DFT results

At the PBE+U level, Ag4Cr3MnO8 in C2/m shows a net moment of 0.8 μB/atom.

According to DFT-r2SCAN, Ti3NbSi2C2 in Pmmm (at 16 GPa) has a lattice constant a of 3.349 Å, a lattice constant b of 4.479 Å, a lattice constant c of 6.435 Å, a density of 5.448 g/cm³, a mean distance to the nearest neighbour of 2.315 Å and a mean distance from the C site to its 12 nearest neighbours of 2.625 Å.

According to PBE+U, Co₄NdSrO₇ in C2 has an energy of formation of -2.0 eV/atom.

Measurements on In0.5Ga0.5N (alloy, wurtzite, P63mc) find a band gap of 1.75 eV (film, 295 K, optical absorption). According to GW (G0W0 from PBE), ordered In₀.₅Ga₀.₅N in P3m1 has a computed band gap of 0.9 eV.

In the lab, ZnTe (F-43m) shows a Poisson's ratio of 0.3, a longitudinal speed of sound of 3.8 km/s (298 K) and a Debye temperature of 223 K. At the DFT-PBEsol level, wurtzite ZnTe in P63mc shows an elastic constant C44 of 19.52 GPa, a Poisson's ratio (Hill average) of 0.296, a longitudinal speed of sound in a polycrystal of 3.778 km/s, a transverse speed of sound in a polycrystal of 2.034 km/s and an elastic Debye temperature of 222.8 K.

At the MACE-MPA-0 (machine-learned potential) level, PtNiGe2 in P21/m (-1.5% biaxial strain in the (001) plane) shows a volume of 15 Å³/atom.

At the MACE-MPA-0 (machine-learned potential) level, NbCrO₄ in Cmmm shows a volume of 11 Å³/atom.

At the r2SCAN+D3(BJ)-ATM level, CaCl₂ in R-3m (fixed CdCl₂ cell) (remark: without LO-TO splitting) shows a top optical phonon of 295 cm-1.

At the MACE-MPA-0 (machine-learned potential) level, SnHfS₄ in I-4 shows a bulk modulus of 6 GPa.

At the PBE+D4 level, ordered In₀.₅Al₀.₅Sb in P-4m2 (uniaxial strain ε = +0.8% along [001]) shows a hole mass (harmonic mean over directions) of 0.083 m_e, an energy relative to the unstrained cell of 0.278 meV/atom and a uniaxial stress, positive in tension of 0.350 GPa.

According to revPBE, RhCo in P2₁/m (fixed CoFe cell) has a net moment of 0.9 μB/atom.

Measurements on LiMnO2 (Pmmn) find a volume of 9.23 Å³/atom (diffraction). According to CHGNet 0.3.0 (machine-learned potential), LiMnO2 in P2/c has a volume of 10 Å³/atom.

According to DFT-PBEsol, SnAgAu₂ in C2/m (at 0.5 GPa) has a lattice constant a of 5.087 Å, a lattice constant b of 5.087 Å, a lattice constant c of 5.748 Å, a density of 13.85 g/cm³, a mean distance to the nearest neighbour of 2.827 Å and a mean distance from the Ag site to its 8 nearest neighbours of 2.892 Å.

At the DFT (LDA) level, NiMo₆Te₈ in R-3 shows a density of states within about 0.4 eV of the Fermi level of 0.674 states/eV per atom.

At the DFT (LDA) level, NbTiSi4 in F222 (at 2.5 GPa) shows a density of states within about 0.2 eV of the Fermi level of 0.259 states/eV per atom.

Experimentally, unstrained TiO2 (rutile, P42/mnm) has a highest zone-centre phonon of 826 cm⁻¹ (single crystal, B2g mode). According to rigid-ion Morse (force field), columbite TiO₂ (-1.5% axial strain along [001] at fixed cross-section) (remark: without LO-TO splitting) has a top optical phonon of 868 cm-1.

When Si0.5Ge0.5 (alloy, amorphous) is measured, the optical gap is 1.43 eV (film, hydrogenated a-Si,Ge:H, about 50 at.% Ge, magnetron sputtered, Tauc plot). At the GFN1-xTB (tight binding) level, SiGe in Cm (-1.6% biaxial strain in the (010) plane) (remark: doubtful: the gap is so narrow that the bands may be crossed or inverted) shows a computed band gap of 0.1 eV.

According to DFT-PBE, Ni₃Pt₃Fe₂ in Pmm2 (+2.4% equibiaxial strain in (001), other strain components zero) has a net moment of 1.2 μB/atom.

According to SevenNet-l3i5 (machine-learned potential), NbTa₂P₃ in P-62m has a bulk modulus of 199 GPa.

At the DFT-PBEsol level, Pb5S2Se3 in C2/m shows a volume of 27 Å³/atom.

At the DFT-PBE level, Zn₃AuNi₃Pt in P-4m2 (+0.8% (100) biaxial strain) (remark: doubtful: the average over energy may be far from the value at the Fermi level itself, and can even change the other way) shows a density of states within about 0.2 eV of the Fermi level of 0.670 states/eV per atom.

According to PET-OMat-S (machine-learned potential), AgNi₃Nb₂ in R-3m has a bulk modulus of 178 GPa.

At the DFT-PBEsol level, TaNbN in P3m1 (-1% uniaxial strain along [0001]) shows a lattice constant a of 3.107 Å, a lattice constant c of 4.762 Å, a density of 12.01 g/cm³, a mean distance to the nearest neighbour of 2.150 Å, a shortest distance from N to its first shell of neighbours of 2.147 Å and a longest distance from N to its first shell of neighbours of 2.157 Å.

At the LAK level, SnCsClI₂ in Pmmm (uniaxial strain ε = -0.5% along [010]) shows a mean electron mass of 0.84 m_e.